Computed values

crystal, symmetry, system, functional, remark, result, experiment
WTa3Se8, P-6m2, -, LAK, doubtful: it includes the strain energy of another functional's geometry, formation energy -0.73 eV atom⁻¹, -
L12 GaFe₃, Pm3̄m, +1% uniaxial strain along [110], r2SCAN, -, mean atomic volume 12.1 Å^3/atom, unstrained GaFe3 (Pm-3m): volume = 12.45 Å³/atom (diffraction)
RuGe, Pnma, -, r2SCAN, -, formation energy -0.22 eV atom⁻¹, -
CoBa₂O₂Cl₂, I4/mmm, on the lattice of Sr2CoO2Cl2, rev-vdW-DF2, -, density of states within about 0.2 eV of the Fermi energy 0.438 states/eV per atom; spin polarisation in the vicinity of the Fermi level -79.36 %; largest local spin magnetic moment μ_spin 1.967 μB, -
β-SnSe, -, -, rVV10, -, orientationally averaged effective hole mass (harmonic average) 0.090 m_0, "SnSe (orthorhombic, distorted NaCl, Pnma): hole mass = 0.15 m_e"
ReW₂SSe₅, Cm, -, OFR2, -, density of states within about 0.2 eV of the Fermi energy 0.445 states/eV per atom, -
Lu₄NO₃, Pm3̄m, -, SevenNet-l3i5 (machine-learned potential), -, lowest optical phonon frequency at Γ (imaginary shown as negative) 110.3 cm-1, -
NaHS, P2₁/m, -, HSE06, -, B0 21 GPa, -
AlCdMg₆, P4/mmm, -, LDA, doubtful: it includes the strain energy of another functional's geometry, formation energy -0.03 eV atom⁻¹, -
HgZn3S3Te, R3m, -, PBEsol, -, mean atomic volume 22.6 Å^3/atom, -
In₃PtAg, P2/m, -, r2SCAN, -, mean atomic volume 21.2 Å^3/atom, -
CrW₄Nb₂Ta, R3̄m, -, LDA, doubtful: it includes the strain energy of another functional's geometry, formation energy 0.01 eV atom⁻¹, -
InLuCs₂I₆, P4/mmm, -, r²SCAN+D3(BJ), doubtful: it includes the strain energy of another functional's geometry, formation energy -1.57 eV atom⁻¹, -
Ni₂MnAs, P4/mmm, -0.8% biaxial strain in the (001) plane, PBEsol+DMFT, -, largest lasting magnetic moment of any d shell in the paramagnetic regime 2.833 μB; largest unscreened (instantaneous) d-shell local moment 3.155 μB, -
CdK₂H₄, I4/mmm, on the lattice of K2MgH4, PBEsol, -, nearest-neighbor distance averaged over all atoms 2.222 Å; average Cd-site bond length (6 nearest neighbors) 2.006 Å, -
MoMgO₄, C2/c, -, rVV10, -, average Mg-site bond length (4 nearest neighbors) 2.068 Å, -
CuNi₄Pt₅, P4/mmm, -, PET-OMat-S (machine-learned potential), without LO-TO splitting, top zone-centre optical mode 235 cm-1, -
Yb2O2S, P-3m1, at 3 GPa, PET-OMat-S (machine-learned potential), -, polycrystalline shear modulus in the Voigt-Reuss-Hill approximation 69.73 GPa; Hill-averaged Young's modulus 179.1 GPa; elastic tensor component C11 225.7 GPa; elastic tensor component C12 112.1 GPa; elastic tensor component C13 89.83 GPa; elastic tensor component C33 214.2 GPa, -
W₃TaS₇Te, P3m1, -, rev-vdW-DF2, -, formation energy -0.87 eV atom⁻¹, -
In₃Sc₄N₇, I4/mmm, at 12 GPa, WC, doubtful: the gap is so narrow that the bands may be inverted, conduction-band effective mass 0.27 m_0, -
BiPd₅, Cmme, +0.75% uniaxial strain along [100], r²SCAN+SOC, -, density of states within about 0.4 eV of the Fermi energy 0.704 states/eV per atom, -
Fe5Sn, P-3m1, -, SCAN, -, density of states within about 0.2 eV of the Fermi energy 0.550 states/eV per atom; spin polarisation in the vicinity of the Fermi level -36.96 %; largest local spin magnetic moment μ_spin 2.755 μB, -
Rb4OsO4, C2/m, -, mBEEF, doubtful, conduction-band effective mass 4.30 m_0, -
Ca2HfO4, I4/mmm, -, r2SCAN, -, conduction-band effective mass 0.53 m_0, -
Sr₂BaS₃, C2/c, -, rev-vdW-DF2, -, ΔE vs. Immm order -0.503 meV/atom, -
CuIr₂Zr₃, P4/mmm, -, SevenNet-0 (machine-learned potential), without LO-TO splitting, top zone-centre optical mode 161 cm-1, -
Pt₃Co₄Ni₃, P3m1, -, EAM (force field), -, elastic tensor component C44 56.15 GPa; Poisson's ratio from the Hill-averaged bulk and shear moduli 0.364; polycrystalline longitudinal sound velocity 4.356 km/s; vt (polycrystal) 2.014 km/s; elastic-constant Debye temperature TD 294.4 K, -
alpha-O, C2/m, at 1.5 GPa, HSE06+D3, -, maximum first-shell bond length around oxygen 1.208 Å; ΔV/V0 -17.24 %, -
K3AlF6, I4/m, -, PBEsol, -, mean atomic volume 15.4 Å^3/atom, -
GeSeTe, -, "two-dimensional (2D) nanosheet, on the lattice of PtSeTe", HSE06, "doubtful: a control may not isolate what it is meant to, or may not be quite as described", calculated energy band gap 0.00 eV, -
Al₅Cu₂AgNi₂, C2/m, -, r2SCAN, -, calculated energy band gap 0.00 eV, -
FeBaO₂H, P4/mmm, spins up-up-down, HSE06, -, net magnetic moment μ 0.33 μ_B/atom, -